According to PET-OMat-S (machine-learned potential), Rh2Ga2Sn (space group P-3m1) has an elastic constant C44 of 12.77 GPa, a Poisson's ratio (Hill average) of 0.395, a longitudinal speed of sound in a polycrystal of 4.202 km/s, a transverse speed of sound in a polycrystal of 1.753 km/s and an elastic Debye temperature of 227.0 K. At the PET-OMat-S (machine-learned potential) level, SrMgAgSn2 (space group I-4m2) shows an elastic constant C44 of 22.19 GPa, a Poisson's ratio (Hill average) of 0.287, a longitudinal speed of sound in a polycrystal of 3.520 km/s, a transverse speed of sound in a polycrystal of 1.925 km/s and an elastic Debye temperature of 212.7 K. According to PET-OMat-S (machine-learned potential), Ba2ZnAl (space group P4/mmm) has an elastic constant C44 of 18.63 GPa, a Poisson's ratio (Hill average) of 0.240, a longitudinal speed of sound in a polycrystal of 3.046 km/s, a transverse speed of sound in a polycrystal of 1.781 km/s and an elastic Debye temperature of 178.8 K. At the PET-OMat-S+D3(BJ) (machine-learned potential) level, RbCdP (space group P4/nmm) shows an elastic constant C44 of 12.00 GPa, a Poisson's ratio (Hill average) of 0.255, a longitudinal speed of sound in a polycrystal of 3.320 km/s, a transverse speed of sound in a polycrystal of 1.904 km/s and an elastic Debye temperature of 210.5 K. In the lab, SrAgSb (P63/mmc) shows a longitudinal speed of sound of 3.803 km/s (polycrystal, 295 K, ultrasonic pulse), a transverse speed of sound of 2.236 km/s (polycrystal, 295 K, ultrasonic pulse) and a Debye temperature of 243 K (polycrystal, from elastic constants, from room-temperature ultrasonic sound velocities). At the MACE-MPA-0 (machine-learned potential) level, SrAgSb (space group P-6m2) shows an elastic constant C44 of 18.29 GPa, a Poisson's ratio (Hill average) of 0.253, a longitudinal speed of sound in a polycrystal of 3.327 km/s, a transverse speed of sound in a polycrystal of 1.913 km/s and an elastic Debye temperature of 204.1 K. According to PET-OMat-S+D3(BJ) (machine-learned potential), Cd4ZnS5 (space group I-4m2) has an elastic constant C44 of 26.23 GPa, a Poisson's ratio (Hill average) of 0.366, a longitudinal speed of sound in a polycrystal of 4.287 km/s, a transverse speed of sound in a polycrystal of 1.973 km/s and an elastic Debye temperature of 229.6 K. According to MACE-MPA-0 (machine-learned potential), Na2CdSnTe4 (space group I-4) has an elastic constant C44 of 7.98 GPa, a Poisson's ratio (Hill average) of 0.363, a longitudinal speed of sound in a polycrystal of 2.398 km/s, a transverse speed of sound in a polycrystal of 1.113 km/s and an elastic Debye temperature of 109.7 K. According to LDA, Mg3NBi (space group Pm-3m) has an elastic constant C44 of 72.28 GPa, a Poisson's ratio (Hill average) of 0.204, a longitudinal speed of sound in a polycrystal of 5.265 km/s, a transverse speed of sound in a polycrystal of 3.211 km/s and an elastic Debye temperature of 416.0 K. At the PET-OMat-S+D3(BJ) (machine-learned potential) level, Ca3SSe2 (space group P-3m1) shows an elastic constant C44 of 46.03 GPa, a Poisson's ratio (Hill average) of 0.221, a longitudinal speed of sound in a polycrystal of 5.436 km/s, a transverse speed of sound in a polycrystal of 3.253 km/s and an elastic Debye temperature of 369.6 K. At the PBEsol level, BaSrW2O8 (space group I-4m2) shows an elastic constant C44 of 17.88 GPa, a highest zone-centre vibration of the computed cell of 952.3 cm⁻¹, a Poisson's ratio (Hill average) of 0.359, a longitudinal speed of sound in a polycrystal of 3.973 km/s, a transverse speed of sound in a polycrystal of 1.863 km/s and an elastic Debye temperature of 238.6 K. According to MACE-MPA-0 (machine-learned potential), Mg3AlGaS6 (space group R3m) has an elastic constant C44 of 14.05 GPa, a Poisson's ratio (Hill average) of 0.363, a longitudinal speed of sound in a polycrystal of 5.612 km/s, a transverse speed of sound in a polycrystal of 2.601 km/s and an elastic Debye temperature of 313.4 K. At the PET-OMAD-S (machine-learned potential) level, SrAgO2 (space group P4/mmm) shows an elastic constant C44 of 23.98 GPa, a Poisson's ratio (Hill average) of 0.294, a longitudinal speed of sound in a polycrystal of 4.986 km/s, a transverse speed of sound in a polycrystal of 2.691 km/s and an elastic Debye temperature of 366.7 K. According to PET-OMat-S (machine-learned potential), CoCu8 (space group I4/mmm) has an elastic constant C44 of 82.42 GPa, a Poisson's ratio (Hill average) of 0.339, a longitudinal speed of sound in a polycrystal of 4.930 km/s, a transverse speed of sound in a polycrystal of 2.433 km/s and an elastic Debye temperature of 358.3 K. At the PET-OMat-S (machine-learned potential) level, In2GaN2As (space group P3m1) shows an elastic constant C44 of 23.18 GPa, a Poisson's ratio (Hill average) of 0.343, a Vickers hardness (empirical estimate) of 4.459 GPa, a longitudinal speed of sound in a polycrystal of 4.519 km/s, a transverse speed of sound in a polycrystal of 2.208 km/s and an elastic Debye temperature of 279.8 K. According to PET-MAD-S 1.6 (machine-learned potential), Mg3Cd2HgSe6 (space group P3m1) has an elastic constant C44 of 15.10 GPa, a Poisson's ratio (Hill average) of 0.342, a longitudinal speed of sound in a polycrystal of 3.812 km/s, a transverse speed of sound in a polycrystal of 1.866 km/s and an elastic Debye temperature of 206.2 K. At the PET-OMAD-S (machine-learned potential) level, Nb2ZrTiN4 (space group P3m1) shows an elastic constant C44 of 130.8 GPa, a Poisson's ratio (Hill average) of 0.271, a longitudinal speed of sound in a polycrystal of 7.798 km/s, a transverse speed of sound in a polycrystal of 4.368 km/s and an elastic Debye temperature of 661.6 K. According to MACE-MPA-0 (machine-learned potential), Y3RhAl3Sn2 (space group P-62m) has an elastic constant C44 of 66.89 GPa, a Poisson's ratio (Hill average) of 0.242, a longitudinal speed of sound in a polycrystal of 5.030 km/s, a transverse speed of sound in a polycrystal of 2.935 km/s and an elastic Debye temperature of 345.7 K. According to CHGNet 0.3.0 (machine-learned potential), RbNiBiF6 (space group P3) has an elastic constant C44 of 7.02 GPa, a Poisson's ratio (Hill average) of 0.244, a longitudinal speed of sound in a polycrystal of 2.313 km/s, a transverse speed of sound in a polycrystal of 1.346 km/s and an elastic Debye temperature of 166.5 K. At the SOGGA11 level, ScSbSe (space group I4/mmm) shows an elastic constant C44 of 20.38 GPa, a Poisson's ratio (Hill average) of 0.311, a longitudinal speed of sound in a polycrystal of 4.501 km/s, a transverse speed of sound in a polycrystal of 2.358 km/s and an elastic Debye temperature of 275.0 K. At the PET-MAD-S 1.6 (machine-learned potential) level, Mg3Pd4In2 (space group P-3m1) shows an elastic constant C44 of 27.29 GPa, a Poisson's ratio (Hill average) of 0.368, a longitudinal speed of sound in a polycrystal of 4.051 km/s, a transverse speed of sound in a polycrystal of 1.853 km/s and an elastic Debye temperature of 242.1 K. According to PET-OMAD-S (machine-learned potential), Hf2WCu (space group P4/mmm) has an elastic constant C44 of 55.84 GPa, a Poisson's ratio (Hill average) of 0.359, a longitudinal speed of sound in a polycrystal of 3.657 km/s, a transverse speed of sound in a polycrystal of 1.715 km/s and an elastic Debye temperature of 222.2 K. According to SevenNet-l3i5 (machine-learned potential), Hf3AgCu2 (space group P4/mmm) has an elastic constant C44 of 46.80 GPa and a Poisson's ratio (Hill average) of 0.393. At the PET-OMAD-S (machine-learned potential) level, SrAg2SeTe (space group P3m1) shows an elastic constant C44 of 3.34 GPa and a Poisson's ratio (Hill average) of 0.406. According to HSE06, NaLaOsH6 (space group F-43m) has an elastic constant C44 of 35.13 GPa, a Poisson's ratio (Hill average) of 0.260, a longitudinal speed of sound in a polycrystal of 4.324 km/s, a transverse speed of sound in a polycrystal of 2.463 km/s and an elastic Debye temperature of 368.1 K. At the HSEsol level, TiCrSi3C5 (space group P3m1) shows an elastic constant C44 of 58.18 GPa, a largest spin moment on one atom of 2.068 μB, a Poisson's ratio (Hill average) of 0.295, a longitudinal speed of sound in a polycrystal of 9.648 km/s, a transverse speed of sound in a polycrystal of 5.199 km/s and an elastic Debye temperature of 779.5 K. According to PET-MAD-S 1.6 (machine-learned potential), HfVCS (space group P-6m2) has an elastic constant C44 of 131.0 GPa, a Poisson's ratio (Hill average) of 0.244, a longitudinal speed of sound in a polycrystal of 6.094 km/s, a transverse speed of sound in a polycrystal of 3.548 km/s and an elastic Debye temperature of 496.3 K. Measurements on Pb (Fm-3m) find a C44 of 14.4 GPa (fcc, single crystal, 298 K), a Poisson's ratio of 0.44 (cast), a longitudinal speed of sound of 2050 m/s, a transverse speed of sound of 700 m/s (293 K) and a Debye temperature of 88 K (approximate value). At the r2SCAN level, fcc lead shows an elastic constant C44 of 17.53 GPa, a Poisson's ratio (Hill average) of 0.381, a longitudinal speed of sound in a polycrystal of 2.328 km/s, a transverse speed of sound in a polycrystal of 1.022 km/s and an elastic Debye temperature of 109.2 K. According to SevenNet-0 (machine-learned potential), Ta2NbB6 (space group P6/mmm) has an elastic constant C44 of 68.76 GPa, a Poisson's ratio (Hill average) of 0.357, a longitudinal speed of sound in a polycrystal of 6.411 km/s, a transverse speed of sound in a polycrystal of 3.022 km/s and an elastic Debye temperature of 481.8 K. According to PBEsol, Pb2AlTaO6 (space group Fm-3m) has an elastic constant C44 of 110.4 GPa, a Poisson's ratio (Hill average) of 0.279, a longitudinal speed of sound in a polycrystal of 5.648 km/s, a transverse speed of sound in a polycrystal of 3.128 km/s and an elastic Debye temperature of 453.2 K. According to PET-MAD-S 1.6+D3(BJ) (machine-learned potential), MgZn5O6 (space group P31m) has an elastic constant C44 of 38.84 GPa, a Poisson's ratio (Hill average) of 0.372, a longitudinal speed of sound in a polycrystal of 6.160 km/s, a transverse speed of sound in a polycrystal of 2.785 km/s and an elastic Debye temperature of 412.0 K. At the PET-OMAD-S (machine-learned potential) level, Cd4SSe2Te (space group P-4m2) shows an elastic constant C44 of 21.29 GPa, a Poisson's ratio (Hill average) of 0.364, a longitudinal speed of sound in a polycrystal of 3.556 km/s, a transverse speed of sound in a polycrystal of 1.646 km/s and an elastic Debye temperature of 180.4 K. According to MACE-MPA-0 (machine-learned potential), TiW2Mo2C5 (space group P3m1) has an elastic constant C44 of 97.03 GPa, a Poisson's ratio (Hill average) of 0.329, a longitudinal speed of sound in a polycrystal of 7.282 km/s, a transverse speed of sound in a polycrystal of 3.675 km/s and an elastic Debye temperature of 562.7 K.